First-principles data

SrPdBi2O6 (R3, no. 146) by DFT-r2SCAN → calculated energy gap 1.28 eV
CaF2 (P4_2/mnm, no. 136) by DFT (LDA) → calculated energy gap 6.79 eV; vs experimental value: CaF2 (Fm-3m): band gap 12.6 eV
m-ZrO2, at 15 GPa by HSE03 → calculated energy gap 5.65 eV; vs experimental value: ZrO2 (P21/c) at ambient pressure: band gap 5.5 eV
InGa4PAs4 (R3m, no. 160), +0.75% equibiaxial strain in (0001) by DFT-PBEsol (remark: doubtful: the gap is so narrow that the bands may be crossed or inverted) → calculated energy gap 0.04 eV
hexagonal ZnS by DFT (LDA) → calculated energy gap 1.96 eV; vs experimental value: band gap 3.91 eV (2H, 2 K, gap at Gamma)
Pt2ZnCu5 (I4/mmm) by DFT-HSE06 → calculated energy gap 0.00 eV
ferroelectric LiNbO3 (R3c), -1% biaxial strain in the (0001) plane by MGGAC → calculated energy gap 4.17 eV; vs experimental value: unstrained LiNbO3 (R3c): band gap 4.0 eV (approximate value)
zinc blende ZnSe, under uniaxial strain of +3% in the [001] direction by PBE0-1/3 → calculated energy gap 3.58 eV; vs experimental value: unstrained ZnSe (cubic, F-43m): band gap 2.67 eV (300 K)
WMo (P2_1/m, no. 11) by TPSS → calculated energy gap 0.00 eV
YNiSb (F-43m, no. 216), -3.6% equibiaxial strain in (001) by GW (G0W0 from PBE) → calculated energy gap 0.79 eV
BeMgCd2Te4 (P-42m, no. 111), -1.6% equibiaxial strain in (001) by DFT-HSE06 → calculated energy gap 2.35 eV
cubic perovskite SrFeO3, under uniaxial strain of +4.5% in the [001] direction by DFT-HSE06 → calculated energy gap 0.00 eV; vs experimental value: SrFeO3 (Pm-3m): band gap 0.0 eV (film, ellipsometry)
CsI2 (C2/m) by DFT-HSE06 → calculated energy gap 2.62 eV
Ti5Nb3 (P4/mmm) by r2SCAN+D3(BJ)-ATM → calculated energy gap 0.00 eV
Y4ZrCu (P4/mmm), on the lattice of Sc4ZrCu by DFT-PBEsol → calculated energy gap 0.00 eV
SrCa2LaRh (P4/mmm) by DFT-PBEsol → calculated energy gap 0.00 eV